Computed values

[r²SCAN] NiV3S6 (No. 1): formation energy = -1.01 eV per atom
[r²SCAN] Mg2CoPd5B2 (No. 127): formation energy = -0.35 eV per atom
[r²SCAN] RbKMg2F6 (Fm-3m): formation energy = -3.58 eV per atom
[PBE] CsFeCrO4 (P31c): formation energy = -1.75 eV per atom
[r²SCAN+U] KMnWF6 (No. 146): formation energy = -2.79 eV per atom
[r²SCAN] Cs2Tc3FeAs4 (No. 129): formation energy = -0.36 eV per atom
[HSE06] cadmium dolomite (MgCd(CO3)2): formation energy = -1.77 eV per atom
[r²SCAN+U] CsTiO2 (No. 122): formation energy = -2.52 eV per atom
[r²SCAN] ThMn2GaC (No. 63): formation energy = -0.39 eV per atom
[r²SCAN] BeAl2O4 (No. 164): formation energy = -3.17 eV per atom; vs experimental value: BeAl2O4 (Pnma): formation enthalpy = -2301 kJ/mol (298 K, Kubaschewski's thermochemical tables)
[r²SCAN+U] Ba3Fe2TeO9 (No. 186): formation energy = -2.33 eV per atom
[r²SCAN] Ti2Au3Sn3 (No. 44): formation energy = -0.28 eV per atom
[r²SCAN] Sc2FeGa (No. 225): formation energy = -0.32 eV per atom
[r²SCAN] Sr2HfGeO6 (No. 225): formation energy = -3.08 eV per atom
[r²SCAN] AlB2-type GdB2: formation energy = -0.52 eV per atom
[optB86b-vdW] KSrSb (P4/nmm): formation energy = -0.79 eV per atom